{"formula": "Na₄LiVCl₈", "sg": "Cmmm", "xc": "r²SCAN+U", "magnetic moment at the V site [Bohr magnetons]": 1.77}
{"formula": "CuMg₃₀ZnO₃₂", "sg": "P4/mmm", "xc": "r²SCAN", "magnetic moment at the Cu site [Bohr magnetons]": 0.68}
{"formula": "Rh3B", "sg": "Cmcm", "xc": "r²SCAN", "magnetic moment at the B site [Bohr magnetons]": -0.03}
{"formula": "NiPt₂B", "sg": "Pnma", "xc": "r²SCAN", "magnetic moment at the Ni site [Bohr magnetons]": 0.46, "magnetic moment at the Pt site [Bohr magnetons]": 0.06}
{"formula": "Rb₂Hg₂PuTe₄", "sg": "C2/m", "xc": "r²SCAN+rVV10", "magnetic moment at the Pu site [Bohr magnetons]": 5.24}
{"formula": "ScVZn₄", "sg": "F4̄3m", "xc": "r²SCAN", "magnetic moment at the Sc site [Bohr magnetons]": 0.17, "magnetic moment at the V site [Bohr magnetons]": 2.61}
{"formula": "Tl₃Bi₂TiTe₆", "sg": "C2/m", "xc": "r²SCAN+rVV10", "magnetic moment at the Ti site [Bohr magnetons]": 0.96}
{"formula": "CoNi", "sg": "C2/m", "xc": "r²SCAN", "magnetic moment at the Co site [Bohr magnetons]": 2.01, "magnetic moment at the Ni site [Bohr magnetons]": 0.77, "expt.": "CoNi (alloy, Fm-3m): ordered moment = 1.8 μB (for Co, neutron diffuse scattering); CoNi (Fm-3m): ordered moment = 0.6 μB (for Ni, neutron diffraction)"}
{"formula": "V2MnCo", "sg": "P4/mmm", "xc": "r²SCAN", "magnetic moment at the V site [Bohr magnetons]": 0.72, "magnetic moment at the Mn site [Bohr magnetons]": -1.02, "magnetic moment at the Co site [Bohr magnetons]": 1.40}
{"formula": "Ba₂SrNbO₆", "sg": "P2₁/c", "xc": "r²SCAN", "magnetic moment at the Nb site [Bohr magnetons]": -0.03}
{"formula": "RhPd₈Cu₂", "sg": "C2/m", "xc": "r²SCAN", "magnetic moment at the Rh site [Bohr magnetons]": 0.82, "magnetic moment at the Cu site [Bohr magnetons]": 0.05}
{"formula": "FeNiPd", "sg": "C2/m", "xc": "r²SCAN", "magnetic moment at the Fe site [Bohr magnetons]": 3.21, "magnetic moment at the Ni site [Bohr magnetons]": 0.81, "magnetic moment at the Pd site [Bohr magnetons]": 0.26}